Calculated properties

formula & space group & case & functional & remark & largest spin moment on one atom [μB] & experiment \\
\hline
orthorhombic YNiO$_3$ perovskite (100) & - & 8.2 Å film & r2SCAN & - & 0.963 & - \\
Cs$_4$RuO$_4$ (100) & I4/m & 12.8 Å film & r²SCAN+D3(BJ) & not the ground state & 1.142 & - \\
Cr2Ti3NbN6 & P3m1 & - & HISS & - & 2.608 & - \\
CuGaCr4S8 & F-43m & - & BEEF-vdW & not the ground state & 2.920 & ordered moment 2.47 μB (for Cr, 2 K, powder neutron diffraction) \\
CuWO$_4$ & P2$_1$/c & - & BEEF-vdW & not the ground state; doubtful: the moment doesn't fit the electron count, so bands are partly filled on this k-mesh & 0.586 & CuWO4 (P-1): ordered moment 0.67 μB (for Cu) \\
NpAsTe (100) & P4/nmm & 10.1 Å film & PBEsol & doubtful: the result may have an error that comes from the set-up or the analysis & 3.603 & - \\
MgMnO$_2$ & P2$_1$/m & - & r²SCAN+rVV10 & - & 4.464 & - \\
CdCo$_2$F$_6$ (10$\bar{1}$0) & P$\bar{3}$1m & 13.4 Å film & HSEsol & - & 2.733 & - \\